- CoNi2Ge2 (space group P212121): DFT-r2SCAN net spin moment 0.00 Bohr magnetons per atom
- NiReO4 (space group I41md): r2SCAN+U ΔEf -1.57 eV atom⁻¹
- TiNb3S6 (space group Cmc21): DFT-PBEsol K0 93 GPa
- monoclinic HfCa3O5 (space group P21/c, #14): DFT-r2SCAN ΔEf -3.42 eV atom⁻¹
- tetragonal VTe4 (space group P4/mcc, #124): r2SCAN+rVV10 calculated bandgap energy 0.23 eV
- orthorhombic FeCoBa4N4 (space group Pnma, #62): DFT-r2SCAN V/N 21.6 Å³ per atom
- orthorhombic MoSc2N3 (space group C222, #21): DFT-HSE06 calculated direct gap Eg^dir 1.58 eV
- trigonal Mn4Ti5 (space group P-31m, #162): DFT-PBEsol K0 185 GPa
- monoclinic W2TaGe (space group C2/m, #12): DFT-r2SCAN V/N 16.2 Å³ per atom
- monoclinic CuP2 (space group P21/c, #14): DFT-HSE06 calculated bandgap energy 1.50 eV; vs expt.: band gap = 1.55 eV (optical absorption edge at room temperature)
- Mo2CoNi3Si3 (space group Pnma): DFT-r2SCAN V/N 12.2 Å³ per atom
- trigonal Ni2Co (space group P-3m1, #164), double counting: fixed, kelvin: 600: PBEsol+DMFT at 600 K with a fixed double counting, paramagnetic DMFT-calculated electronic gap of the paramagnet 0.0 eV, m*/m_DFT from DMFT 2.10, linear specific-heat coefficient γ (DMFT, per f.u.) 53.5 mJ/(mol K²), largest long-lived local moment along one axis in paramagnetic DMFT 0.90 μB, maximum DMFT instantaneous local moment √⟨m_z²⟩ 1.66 μB